Q: What does DFT (PBEsol) give for CaCo<sub>2</sub>Si<sub>2</sub> (I4/mmm, No. 139)?
A: The cell volume per atom is 14.5 Å^3/atom.

Q: What does DFT (PBEsol) give for InTiZr<sub>2</sub> (P4/mmm, No. 123)?
A: The ρ(300 K) is 39.2 uOhm cm.

Q: What does DD-r2SCANH with spin-orbit coupling give for RbF2 (C2/m)?
A: The theoretical E<sub>gap</sub> is 5.38 eV.

Q: What does DFT (r2SCAN) give for rubidium hexafluorozirconate (P-3m1, No. 164)?
A: The theoretical density is 4.03 g cm⁻³, the formation energy with respect to competing phases is -12 meV per atom and the cohesive energy (E<sub>coh</sub>) is 5.06 eV per atom.

Measurements on NiS (phase not stated) find a cohesive energy of 797 kJ/mol (heats of formation). Measurements on NiS (γ, R3m) find a density of 5.34 g/cm³ (powder, 303 K, printed as relative density).
Q: What does r2SCAN+rVV10 give for NiS (P4/nmm)?
A: The theoretical density is 4.66 g cm⁻³, the formation energy with respect to competing phases is 170 meV per atom, the cohesive energy (E<sub>coh</sub>) is 4.33 eV per atom and the DOS at the Fermi level is 0.99 per eV per atom.

Q: What does PET-OMAD, Reuss's bound at 300 K (on a structure that the potential relaxed and DFT didn't) give for HfZr (Pmma, No. 51)?
A: The Reuss bulk modulus at 300 K from a machine-learning interatomic potential is 92 GPa.

Q: What does r2SCAN with independent particles and HSE06's gap, where absorption reaches 1 per μm give for Br<sub>6</sub>Hg<sub>4</sub>O<sub>5</sub>Sb<sub>4</sub> (P2<sub>1</sub>/c, No. 14)?
A: The E(α = 1 μm⁻¹) is 3.31 eV.

In experiments on CsBe2(BO3)F2 (R32), the optical gap is 8.23 eV (UV absorption edge).
Task: estimate the hybrid DFT (HSE06) result for CsBe2(BO3)F2 (R32).
Answer: theoretical direct gap E<sub>g</sub>^dir 7.84 eV